DFT results

* Cd<sub>3</sub>HgZn<sub>2</sub>Te<sub>6</sub> [P1, No. 1], neutral Te-site vacancy (site 6 of 6), relative to the pure elements, supercell of 36 atoms: HSE06 hybrid DFT ΔE<sub>f</sub> 1.9 eV
* Pt4Ni5, (100) film, about 8 Å thick ({110} on the underlying cubic axes), with Fe for the outermost Ni: r2SCAN meta-GGA work function Φ 4.3 eV
* YGe [I4<sub>1</sub>/amd, No. 141], (001) surface plane, slab thickness = 21.3 Å: DFT-LDA mean density of states in a window of roughly ±0.2 eV centred on E<sub>F</sub> 0.694 states/eV per atom
* Ca<sub>3</sub>Ag<sub>2</sub>Al<sub>7</sub> [R-3m, No. 166]: N12-SX mean density of states in a window of roughly ±0.4 eV centred on E<sub>F</sub> 0.309 states/eV per atom
* PtPd<sub>3</sub>As [C2/m, No. 12]: LAK mean density of states in a window of roughly ±0.4 eV centred on E<sub>F</sub> 0.451 states/eV per atom
* Au<sub>2</sub>In<sub>2</sub>BiSb [P-4m2, No. 115]: HSE06 hybrid DFT mean density of states in a window of roughly ±0.4 eV centred on E<sub>F</sub> 0.326 states/eV per atom
* AuNiBi [F-43m, No. 216]: DFT (PBEsol) mean density of states in a window of roughly ±0.4 eV centred on E<sub>F</sub> 0.507 states/eV per atom
* BaPd2Ag4 [I4/mmm], neutral Ag vacancy, 28-atom cell: HSE06 hybrid DFT mean density of states in a window of roughly ±0.4 eV centred on E<sub>F</sub> 0.247 states/eV per atom
* CaZn<sub>2</sub>GaSi [I-4m2, No. 119]: PET-OMat-S (machine-learned potential) volume per atom 19 Å³ per atom
* SrCu<sub>2</sub>SiS<sub>4</sub> [I-42m, No. 121]: HSE06 hybrid DFT computed bandgap energy 2.6 eV [experiment: SrCu2SiS4 (P3121): band gap 3.04 eV (powder, 295 K, diffuse reflectance)]
* 1T-titanium disulfide: rVV10 mean density of states in a window of roughly ±0.4 eV centred on E<sub>F</sub> 0.244 states/eV per atom
* In<sub>2</sub>GaAsSb<sub>2</sub> [I-4m2, No. 119], Pb incorporated on the In sublattice, site fraction 1/10: r2SCAN meta-GGA a-axis length 4.446 Å, unit cell dimension c 18.99 Å, average of the 4 shortest interatomic distances from the doping site 2.861 Å, volume change per atom 1.368 %